| formula | symmetry | case | method | result | experimental value |
|---|---|---|---|---|---|
| CuAuCs2O2 | C2/m, #12 | - | HSE06 | computed widest gap near the Fermi level 2.303 eV; computed gap between filled and empty levels 2.303 eV | - |
| SnZn2GeN4 | Pc, #7 | - | PBE | computed widest gap near the Fermi level 0.685 eV; computed gap between filled and empty levels 0.685 eV | - |
| SnZnO3 | R32, #155 | Mg dopant on a Zn site, site fraction 1/8 | HSE06@PBE | computed widest gap near the Fermi level 3.187 eV; computed gap between filled and empty levels 3.187 eV | undoped SnZnO3 (R-3): band gap = 3.7 eV (powder, optical absorption) |
| TiO2 | C2221, #20 | H dopant on an O site (site 3 of 3), site fraction 1/24 | B3LYP | computed widest gap near the Fermi level 4.027 eV; computed gap between filled and empty levels 0.916 eV; net spin moment of the cell 1 μB; largest spin moment on one atom 0.196 μB | undoped TiO2 (phase not stated): band gap = 3.2 eV |
| SnSSe | P3m1 | - | HSE06@PBE | computed widest gap near the Fermi level 0.967 eV; computed gap between filled and empty levels 0.967 eV | SnSSe (alloy, P-3m1): band gap = 1.59 eV (nanostructure, diffuse reflectance) |
| Al2BiScO6 | R3, #146 | neutral vacant Al site (site 2 of 2), calculated in a cell of 40 atoms | r2SCAN | computed widest gap near the Fermi level 3.661 eV; computed gap between filled and empty levels 0.000 eV | - |
| GaScMgO4 | R3m, #160 | Pb dopant on a Ga site, site fraction 1/4 | HSE06 | computed widest gap near the Fermi level 1.837 eV; computed gap between filled and empty levels 0.454 eV; net spin moment of the cell 0.996 μB; largest spin moment on one atom 0.200 μB | - |
| ordered In0.5Ga0.5N | P-4m2, #115 | neutral vacant Ga site, -0.5% biaxial epitaxial strain on (001) (ordered-phase indexing), 32-atom simulation cell | LDA | computed widest gap near the Fermi level 0.251 eV; computed gap between filled and empty levels 0.033 eV | In0.5Ga0.5N (alloy, wurtzite, P63mc): band gap = 1.75 eV (film, 295 K, optical absorption) |
| ZrBaO3 | P4/mmm, #123 | Cl dopant on an O site (site 1 of 2), 16.7% Cl-doped, under +1.5% (001) epitaxial strain | PBE | computed widest gap near the Fermi level 2.918 eV; computed gap between filled and empty levels 0.000 eV | undoped ZrBaO3 (Pm-3m): band gap = 4.97 eV (powder, 295 K, diffuse reflectance) |
| ordered Hg0.5Mg0.5S | P3m1, #156 | Ga dopant on a Hg site, 25% Ga-doped | PBE+D3 | computed widest gap near the Fermi level 0.839 eV; computed gap between filled and empty levels 0.000 eV | - |
| C | - | substitutional P impurity in a sheet, site fraction 1/32 | HSE03 | computed widest gap near the Fermi level 0.555 eV; computed gap between filled and empty levels 0.555 eV; net spin moment of the cell 1 μB; largest spin moment on one atom 0.104 μB | - |
| cubic BP | - | neutral antisite P on the B sublattice, calculated in a cell of 54 atoms | PBEsol | computed widest gap near the Fermi level 0.780 eV; computed gap between filled and empty levels 0.000 eV | undoped BP (F-43m): band gap = 2.0 eV (300 K) |
| Al4PAs2Sb | P-42m, #111 | N dopant on a P site, site fraction 1/8 | HSE06@PBE | computed widest gap near the Fermi level 1.066 eV; computed gap between filled and empty levels 1.066 eV | - |
| Al2Ga3InP6 | P-4m2, #115 | neutral vacant Al site, calculated in a cell of 24 atoms | PBEsol | computed widest gap near the Fermi level 0.996 eV; computed gap between filled and empty levels 0.000 eV | - |
| GeSi2N4 | Pm, #6 | neutral vacant Ge site (site 2 of 2), calculated in a cell of 28 atoms | HSE06 | computed widest gap near the Fermi level 3.199 eV; computed gap between filled and empty levels 0.000 eV; net spin moment of the cell 4 μB; largest spin moment on one atom 0.790 μB | - |
| ordered WSe1.75Te0.25 | P3m1, #156 | neutral vacant Se site (site 6 of 7), calculated in a cell of 36 atoms | r²SCAN+rVV10 | computed widest gap near the Fermi level 0.522 eV; computed gap between filled and empty levels 0.522 eV | - |